DFT results

| formula | symmetry | system | theory | remark | result | measured |
|---|---|---|---|---|---|---|
| Ni₆IrCa₃B₂ | C2/m, monoclinic | C-for-B substitution, sublattice concentration 1/6 | BEEF-vdW | - | near-Fermi-level density of states (DOS, window half-width ≈ 0.4 eV) 0.501 states/eV per atom | - |
| Cr₄Mo | I4/m, tetragonal | (100) slab, 9.7 Å thin film | r2SCAN+rVV10 | - | work function Φ 4.44 eV | - |
| GaCuZr₄ | P4/mcc, tetragonal | - | MACE-MPA-0 (machine-learned potential) | - | elastic stiffness coefficient c44 38.03 GPa; Poisson's ratio (Voigt–Reuss–Hill average) 0.371; polycrystalline longitudinal sound velocity 4.313 km s⁻¹; transverse elastic wave velocity in the polycrystal 1.951 km s⁻¹; Debye temperature derived from elastic moduli 241.5 K | - |
| BaAg2Bi2 | P-1 | Zn substituting for Ag (6-fold site), 1 in 12 | r²SCAN | - | lattice parameter a 4.894 Å; b-axis length 4.967 Å; c-axis lattice parameter 12.06 Å; doped-site bond distance d_avg, averaged over the 6 nearest neighbours 2.980 Å; change in cell volume per atom -0.369 % | - |
| SnPbSTe | P1, triclinic | I-for-Te substitution (next to 2 Pb and 4 Sn), sublattice concentration 1/8 | GGA-PBEsol | - | lattice parameter a 4.256 Å; b-axis length 7.377 Å; c-axis lattice parameter 7.667 Å; doped-site bond distance d_avg, averaged over the 6 nearest neighbours 3.306 Å; change in cell volume per atom 0.632 % | - |
| La2Ni4SbAs3 | P-4m2 | Pb substituting for Sb, 1 in 4 | r²SCAN | - | substitution energy 1.01 eV | - |
| TaNbW2 | Fm-3m | (110) surface, 11.3 Å film | r2SCAN+SOC | - | near-Fermi-level density of states (DOS, window half-width ≈ 0.2 eV) 0.783 states/eV per atom | - |
| AuBa₂ | I4/mmm, tetragonal | neutral Ba vacancy, 27-site supercell, μ_Ba at the Ba-rich limit | r²SCAN | - | ΔE_f 1.08 eV | - |
| Pb3CdTe4 | R-3m | (11-20) surface, 9.0 Å film | r²SCAN | - | average nearest-neighbour interatomic distance 2.974 Å; z_max − z_min of the slab's atomic positions 7.537 Å; minimum interatomic distance 2.834 Å | - |
| Zn₂Au₄Ce | I4/mmm, tetragonal | (100) slab, 3.5 Å thin film | mBEEF | doubtful: it includes the strain energy of another functional's geometry | surface energy γ 1.07 J/m2 | - |
| β-Ti3Au | Pm-3n | Co substituting for Ti, 1 in 24 | GGA-PBEsol | - | substitution energy 0.28 eV | - |
| AlScRb₂F₄Cl₄ | I4/mmm, tetragonal | - | PET-MAD-S 1.6 (machine-learned potential) | - | transverse elastic wave velocity in the polycrystal 3.016 km s⁻¹; Debye temperature derived from elastic moduli 361.2 K | - |
| MgSr₄Ba₅ | P4/mmm, tetragonal | - | SevenNet-l3i5 (machine-learned potential) | - | bulk elastic modulus 12 GPa | - |
| GaInSeTe | - | two-dimensional (2D) nanosheet | r²SCAN | doubtful | IP 5.55 eV | - |
| Ti5Sb | Cmmm | (010) surface, 13.0 Å film | r2SCAN+SOC | - | work function Φ 4.42 eV | - |
| HgBeS₂ | I-42d, tetragonal | Ag-for-Be substitution, sublattice concentration 1/8 | r²SCAN | - | lattice parameter a 5.493 Å; c-axis lattice parameter 10.55 Å; doped-site bond distance d_avg, averaged over the 4 nearest neighbours 2.447 Å; change in cell volume per atom 3.230 % | - |
| Cu3AsS4 | Pmn21 | Hg substituting for Cu (site 1 of 2), 1 in 12 | BEEF-vdW | doubtful: it includes the strain energy of another functional's geometry | substitution energy 1.12 eV | - |
| CaSrSi₄ | P-3m1, trigonal | Sc-for-Ca substitution, sublattice concentration 1/4 | GGA-PBEsol | - | near-Fermi-level density of states (DOS, window half-width ≈ 0.4 eV) 0.263 states/eV per atom | - |
| AlWO₄ | C2/m, monoclinic | Zr-for-Al substitution, sublattice concentration 1/6 | GGA-PBEsol | doubtful: the cell's symmetry or starting geometry may have kept it from a lower structure | substitution energy 1.04 eV | - |
| RuW₈ | I4/mmm, tetragonal | - | r²SCAN | - | average volume per atom 15.7 Å³ per atom | - |
| CuHgSI | Pna21 | (010) surface, 12.5 Å film | GGA-PBEsol | - | CBM depth below vacuum 4.31 eV | - |
| MnMg₂Se₃ | Cm, monoclinic | neutral Mg vacancy, 30 atoms per supercell | BLYP | not the ground state | net spin magnetic moment per cell 23 μB; maximum spin magnetic moment on a single atom 4.424 μB | - |
| monoclinic HfO₂ | - | (110) slab, 7.2 Å thin film | LDA | - | theoretical minimum vertical band gap 3.919 eV | bulk HfO2 (monoclinic, P21/c): smallest direct gap 5.61 eV (powder, 300 K, diffuse reflectance) |
| AuLaSi | P6₃/mmc, hexagonal | Cu-for-Au substitution, 12.5% Cu-doped | r²SCAN | - | near-Fermi-level density of states (DOS, window half-width ≈ 0.4 eV) 0.498 states/eV per atom | - |